Computed values

* ordered WS1.5Se0.5 [Cm, #8], +2% (100) biaxial strain, out-of-plane dimension fixed: PBE0 computed lowest direct band-gap energy E_dir 2.748 eV
* NbMoSi4 [Cmmm]: PBE density 5.871 g cm⁻³, mean nearest-neighbour distance 2.662 Å, a 4.601 Å, lattice constant b 8.051 Å, c-axis lattice parameter 4.600 Å, average of the 10 shortest interatomic distances from the Nb site 2.667 Å
* Co3In2Pd3Sb2 [Pmm2, #25]: PBEsol mean atomic volume 16.8 Å³/atom
* Li2O6OsPt [R-3, #148], under biaxial strain of -2% in the (0001) plane: MACE-MPA-0 (machine-learned potential) strain-induced change in total energy 5.327 meV atom⁻¹, ⟨σ∥⟩ (tension positive) -4.229 GPa
* SnSSe [P3m1], -1.2% biaxial strain in the (0001) plane: r²SCAN+D3(BJ) mean atomic volume 24.2 Å³/atom
* Cr2HfCN2 [I4/mmm], +2.25% shear strain between [110] and [001]: PBE (remark: not the ground state) computed electronic band gap 0.00 eV
* ordered Hf0.5Ti0.5Si [Pmn21, #31], -1% uniaxial strain parallel to [100]: SevenNet-0 (machine-learned potential) strain-induced change in total energy 0.622 meV atom⁻¹, longitudinal stress in uniaxial tension (+) or compression (−) -1.204 GPa
* BiSbSnTe4, freestanding sheet, uniaxial ΔL/L0 = +1% along the in-plane direction orthogonal to a shortest lattice vector: LDA computed electronic band gap 0.63 eV
* O4SiTi [Cmmm, #65], +0.8% uniaxial strain parallel to [100]: HSE06 computed electronic band gap 2.65 eV
* Cd3STe2 [Cm], -2.4% biaxial strain in the (001) plane: PBE strain-induced change in total energy 8.214 meV atom⁻¹, ⟨σ∥⟩ (tension positive) -1.625 GPa
* ordered In0.5Ga0.5N [P3m1, #156]: PBE+D4 C33 293.8 GPa, C44 58.03 GPa, Poisson's ratio (Voigt–Reuss–Hill average) 0.297, Vickers hardness (empirical model) 10.43 GPa, longitudinal acoustic velocity (polycrystalline average) 6.094 km/s, polycrystalline transverse sound velocity 3.274 km/s
* Bi2GeSTe3, freestanding sheet, uniaxial ΔL/L0 = +1.5% along the in-plane direction orthogonal to a shortest lattice vector: LDA (remark: doubtful) E_vac − E_CBM 5.28 eV
* Cu3Au-type MnPt3: PBE lowest q = 0 optical phonon frequency ν_opt (minus sign if imaginary) 116.2 1/cm
* Hf2N5Nb2Ru [R3m, #160]: PBEsol density 11.16 g cm⁻³, mean nearest-neighbour distance 2.175 Å, a 3.160 Å, c-axis lattice parameter 36.85 Å, average of the 6 shortest interatomic distances from the Ru site 2.131 Å
* BiSScTe2 [R3m, #160]: MACE-MPA-0+D3(BJ) (machine-learned potential) E_f -0.90 eV/atom
* ordered Ge2.5Sn0.5N4 [R-3m, #166]: SevenNet-l3i5+D3(BJ) (machine-learned potential) (remark: without LO-TO splitting) highest-frequency Γ mode without LO–TO splitting 763 1/cm
* CdAl11 [Amm2]: PET-OMat-S (machine-learned potential) mean atomic volume 17.2 Å³/atom
* CaO2 [I4/mmm, #139]: PBE average electron effective mass 1.82 m_e
* GaIn3N8Sc4 [Pm, #6]: MACE-MPA-0 (machine-learned potential) E_f -0.84 eV/atom
* Cd3In2SiO8 [Cm], -2% biaxial strain in the (100) plane: r²SCAN computed electronic band gap 1.02 eV
* LaYAl2O6 [P3m1]: PBEsol mean atomic volume 11.8 Å³/atom
* LuOs2Si2 [I4/mmm], -1.5% biaxial strain in the (100) plane: r²SCAN density of electronic states g(E) within roughly 0.2 eV on either side of the Fermi level 0.523 states/eV per atom, strain-induced change in total energy 8.119 meV atom⁻¹, ⟨σ∥⟩ (tension positive) -5.109 GPa
* O3PbZr [Pm-3m, #221], in the unit cell of PbTiO3: r²SCAN average electron effective mass 0.26 m_e
* CdZnNb2S7 [C2]: MACE-MPA-0+D3(BJ) (machine-learned potential) mean atomic volume 24.0 Å³/atom
* NbNiCu2 [F-43m]: PBE density 8.769 g cm⁻³, mean nearest-neighbour distance 2.578 Å, a 5.954 Å, average of the 12 shortest interatomic distances from the Cu site 2.711 Å
* B1 CaTe: LDA mean atomic volume 30.2 Å³/atom; vs experimental value: volume 31.93 Å³/atom (diffraction)
* KLiO6Ta2 [Cmmm, #65]: SevenNet-l3i5 (machine-learned potential) incompressibility 136 GPa
* ordered Ge0.5Si2.5N4 [R-3m, #166], under biaxial strain of -0.75% in the (0001) plane: PBEsol computed lowest direct band-gap energy E_dir 2.449 eV
* SrTi2GeO6 [P4/mmm], at 6 GPa: B3LYP computed lowest direct band-gap energy E_dir 3.974 eV
* α-Zr [P63/mmc]: WC density of electronic states g(E) within roughly 0.2 eV on either side of the Fermi level 1.024 states/eV per atom
* AsB [P63/mmc, #194], [11-20] axis strained by +4.5%, remaining dimensions unchanged: rev-vdW-DF2 mean nearest-neighbour distance 1.977 Å, minimum first-shell distance around As 1.977 Å, distance from arsenic to the furthest atom in its first coordination sphere 2.016 Å
* Fe2Ni3Pt3 [Pmmm, #47]: WC net spin moment 1.19 Bohr magnetons per atom